Calculated properties

We ran DFT-LDA on trigonal gallium aluminum arsenide (GaAl₂As₃) [P3m1, #156] (remark: doubtful: it includes the strain energy of another functional's geometry) and found that its enthalpy of formation is -0.41 eV atom⁻¹.

We ran vdW-DF-cx on the (11-20) face of rhombohedral zinc silicon nitride (ZnSiN₂) [R3m, #160] (slab thickness = 6.1 Å) and found that its calculated energy band gap is 1.47 eV.

When orthorhombic ordered Ta₀.₂₅Nb₀.₇₅P [Pmm2, #25] is calculated with PET-OMat-S (machine-learned potential), the cell volume per atom is 16.1 Å³/atom.

We ran WC on the (110) face of rock-salt yttrium antimonide [Fm-3m, #225] (slab thickness = 13.0 Å) and found that its near-Fermi-level density of states (DOS, window half-width ≈ 0.2 eV) is 0.260 states/eV per atom.

When rhombohedral In₄Ga₄As₄BiSb₃ [R3m, #160] is calculated with DFT-LDA, the mixing enthalpy with respect to R3m InGaAsBi and R3m InGaAsSb is 0.959 meV atom⁻¹.

When a sheet of hexagonal MoSeTe [P6₃mc, #186] (1-layer) is calculated with PET-OMat-S+D3(BJ) (machine-learned potential), the cleavage energy Ecl is 0.59 J m⁻².

We ran HSE06@PBE on the (11-20) face of rhombohedral PbCdSTe [R3m, #160] (slab thickness = 6.3 Å) and found that its CBM depth below vacuum is 2.95 eV.

When the (010) surface of TiO2 [Pnma] (5.7 Å film) is calculated with hybrid DFT (HSE06), the VBM depth below vacuum is 8.92 eV. Measurements on TiO2 (anatase, I41/amd) find an ionisation energy of 7.3 eV (valence band maximum relative to vacuum).

We ran DFT (PBE) on a copper-on-nickel substitution (Cu_Ni) in hexagonal Co₂NiSiGe [P-6m2, #187] (+1.5% biaxial strain in the (0001) plane (indexed on the ordered cell), 1 in 6) and found that its near-Fermi-level density of states (DOS, window half-width ≈ 0.4 eV) is 0.878 states/eV per atom, its degree of spin polarisation around EF is -34.88 %, its M_tot per cell is 6.521 μ_B and its largest atomic spin magnetic moment is 0.598 μ_B.

When N substituting for O (next to 4 La) in pyrochlore La2Hf2O7 [Fd-3m] (1 in 28) is calculated with DFT (PBE), the M_tot per cell is 1 μ_B and the largest atomic spin magnetic moment is 0.577 μ_B.

We ran SCAN on the (001) face of B20 cobalt monosilicide (slab thickness = 13.2 Å) and found that its calculated energy band gap is 0.00 eV.

When the (11-20) face of hexagonal ordered Ta₀.₅Nb₀.₅N [P-6m2, #187] (slab thickness = 4.4 Å) is calculated with DFT (PBE), the surface energy per unit area is 2.99 J m⁻².

We ran DFT (PBE) on rhombohedral vanadium manganese aluminum oxide (VMn₂AlO₆) [R3, #146] (remark: not the ground state) and found that its enthalpy of formation is -2.09 eV atom⁻¹.

When a sheet of trigonal ordered Zr₀.₅Ti₀.₅Br [P3m1, #156] (1-layer) is calculated with PBE+D3(BJ) (remark: doubtful), the E_vac − EF is 4.11 eV.

When the (110) face of pyrite-type zinc diselenide [Pa-3, #205] (slab thickness = 6.7 Å) is calculated with HSE06@PBE, the calculated energy band gap is 1.57 eV.

We ran DFT (r2SCAN) on tetragonal ordered In₀.₅Ga₀.₅Te [P4/mmm, #123] and found that its near-Fermi-level density of states (DOS, window half-width ≈ 0.4 eV) is 0.380 states/eV per atom.

When the (010) face of orthorhombic ordered Mg₀.₆Zn₀.₄O [Immm, #71] (slab thickness = 8.6 Å) is calculated with HSE06@PBE, the calculated energy band gap is 4.03 eV.

We ran DFT (PBE) on the (11-20) face of CuPt-ordered InAs₀.₅Sb₀.₅ (slab thickness = 6.7 Å) and found that its CBM depth below vacuum is 4.32 eV.

When the (11-20) face of rhombohedral Hg₂AsI [R3m, #160] (slab thickness = 4.5 Å) is calculated with DFT (PBEsol), the surface energy per unit area is 0.08 J m⁻².

When a sheet of Bi₃Sb₃Se₈S is calculated with DFT (PBE), the ⟨dNN⟩ is 2.838 Å, the vertical height h between the lowest and highest atoms is 6.910 Å, the cell parameter a is 7.118 Å, the b is 7.126 Å, the average distance from S to its 3 nearest neighbors is 2.968 Å and the average distance from Se to its 3 nearest neighbors is 2.890 Å.

When Cu2GeSe3 [Cc] is calculated with DFT (r2SCAN), the cell parameter a is 6.784 Å, the b is 11.82 Å and the lattice constant c is 6.827 Å. As measured, it has a = 6.77, b = 11.862, c = 6.771 Å (single crystal, 293 K, single-crystal X-ray diffraction, on the paper's own axes).

When monoclinic HfSSe [P2/m, #10] is calculated with PET-OMAD-S+D3(BJ) (machine-learned potential), the cell volume per atom is 21.5 Å³/atom.

When TiAl2 [Cmmm] is calculated with SCAN, the near-Fermi-level density of states (DOS, window half-width ≈ 0.4 eV) is 0.444 states/eV per atom.

We ran PET-OMAD-S (machine-learned potential) on monoclinic lithium silver tantalum telluride (LiAgTa₂Te₆) [C2/m, #12] and found that its enthalpy of formation is -0.35 eV atom⁻¹.